DFT results

Compound	Space group	Case	experiment	Functional	Remark	Result
Ge3C	P3m1	-2.4% uniaxial strain along [11-20], other dimensions held	-	LDA	-	density of electronic states g(E) within roughly 0.2 eV on either side of the Fermi level 0.165 states/eV per atom
zinc-blende GaBi	F-43m	-0.8% uniaxial strain along [001]	-	WC	doubtful: the k-mesh, or the interpolation on it, may be too coarse	density of electronic states g(E) within roughly 0.2 eV on either side of the Fermi level 0.117 states/eV per atom
AlMoWTi	F4̄3m, No. 216	-	-	SevenNet-l3i5 (machine-learned potential)	without LO-TO splitting	highest phonon wavenumber at q = 0 (without LO–TO splitting) 315 1/cm
tin	Imma, No. 74	(001) biaxial strain, ε = -4.5%	-	GGA-PBEsol	-	maximum first-shell bond length around tin 3.444 angstrom; strain along the (001) plane normal 4.578 %
GaPtMn	P6₃/mmc, No. 194	(0001) biaxial strain, ε = -2.4%	unstrained GaPtMn (P63/mmc): volume 15.08 Å³/atom (diffraction)	SevenNet-0 (machine-learned potential)	-	cell volume per atom 14.8 Å3/atom
SnInNa₂	F4̄3m, No. 216	-	-	r²SCAN	-	formation enthalpy -0.18 eV atom⁻¹
Zn₂CdMgO₄	P3m1, No. 156	P3m1-ordered, unlike-pair fraction 10%	-	GGA-PBE	-	ρ_calc 5.127 g/cm3; ⟨dNN⟩ 2.016 angstrom; unit-cell parameter a 3.358 angstrom; lattice constant c 21.99 angstrom
ZnBi2S4	-	sheet	-	r²SCAN	-	ionization potential 6.21 eV
Ni	Cmcm	-	-	LDA	doubtful: it includes the strain energy of another functional's geometry	energy relative to fcc 228.7 meV per atom
CrWO₆	P6/mmm, No. 191	-	-	PET-OMat-S (machine-learned potential)	-	bulk modulus B 114 GPa
NbTaAl₂O₈	Cm, No. 8	(010) biaxial strain, ε = -1%	-	MACE-MPA-0 (machine-learned potential)	-	total energy per atom referenced to zero strain 2.474 meV per atom; average in-plane normal stress (+ tensile, − compressive) -3.298 GPa
Zn₇GeO₈	Cm, No. 8	-	-	r²SCAN	-	electron band mass 0.18 m_0
NbTiSr₂O₆	P4/mmm, No. 123	at a pressure of 8 GPa	-	GGA-PBE	-	cell volume per atom 12.3 Å3/atom
Nb₂HfN₃	P3̄m1, No. 164	-	-	LDA	-	density of electronic states g(E) within roughly 0.2 eV on either side of the Fermi level 0.427 states/eV per atom
Ni₄Dy₃As₄	Pmmm, No. 47	-	-	GGA-PBE	-	unit-cell parameter a 3.900 angstrom; unit cell dimension b 4.028 angstrom; lattice constant c 12.10 angstrom
Ti₃SrBa₂O₉	Amm2, No. 38	-2.25% uniaxial deformation along [100], cell otherwise fixed	-	rigid-ion Morse (force field)	doubtful	total energy per atom referenced to zero strain 4.990 meV per atom; uniaxial stress σ (positive in tension) -5.892 GPa
silver lanthanum tungstate	C2/m, No. 12	-	-	HSE06@PBE	-	calculated minimum direct band gap 4.860 eV
PbAl₂SrO₆	P4/mmm, No. 123	-	-	MACE-MPA-0 (machine-learned potential)	-	cell volume per atom 11.3 Å3/atom
InRbCs₂F₆	Fm3̄m, No. 225	-1.5% strain applied along the [111] axis	-	PBE+D3(BJ)	-	electron band mass 0.51 m_0
In2SeS	R3m	-	-	MACE-MPA-0+D3(BJ) (machine-learned potential)	-	lowest optical phonon frequency at Γ (imaginary shown as negative) 50.20 1/cm
PtNiSi2	Pmn21	-0.8% biaxial strain in the (100) plane	-	GGA-PBE	-	cell volume per atom 13.8 Å3/atom
Ge5Si	Imm2	-3% uniaxial strain along [100], other dimensions held	-	GFN1-xTB (tight binding)	-	lowest optical phonon frequency at Γ (imaginary shown as negative) 61.16 1/cm
SnTiBa₂O₆	P4/mmm, No. 123	+2.4% strain applied along the [001] axis	-	HSEsol	-	calculated minimum direct band gap 3.231 eV
Na₃F₂Cl	C2/m, No. 12	-	-	GGA-PBEsol	-	cell volume per atom 15.6 Å3/atom
GaSbTe₃	R3m, No. 160	cell parameters taken from InSbTe₃	-	PBE+D3(BJ)	-	⟨dNN⟩ 2.950 angstrom; average distance from the Ga site to its 6 nearest neighbors 2.950 angstrom
LaAgSeTe	R3m	at 4 GPa	-	PBE+D3(BJ)	doubtful: the cells may differ in a second way, such as a distortion that only some of them made, so their differences needn't come from the stated change	(V − V0)/V0 -8.920 %
Mo₂W₂S₇Se	P3m1, No. 156	-	-	PBE+D3(BJ)	-	formation enthalpy -0.94 eV atom⁻¹
barium indium niobate	P4/mmm, No. 123	(001) biaxial strain, ε = +1%	-	r²SCAN	doubtful	electron band mass 0.47 m_0
Zn₃CaO₄	I4̄2m, No. 121	-	-	GGA-PBEsol	-	cell volume per atom 13.0 Å3/atom
Zn₂STe	R3m, No. 160	(0001) biaxial strain, ε = +1.6%	-	PET-OMAD-S (machine-learned potential)	-	cell volume per atom 24.0 Å3/atom
PdNi₂TaTi₂Ge₃	Amm2, No. 38	(001) biaxial strain, ε = +1.5%	-	SevenNet-l3i5 (machine-learned potential)	-	cell volume per atom 14.9 Å3/atom
BeZn2Se3	Immm	-	BeZn2Se3 (alloy, F-43m): highest zone-centre phonon 466 cm⁻¹ (Raman backscattering)	MACE-MPA-0 (machine-learned potential)	without LO-TO splitting	highest phonon wavenumber at q = 0 (without LO–TO splitting) 245 1/cm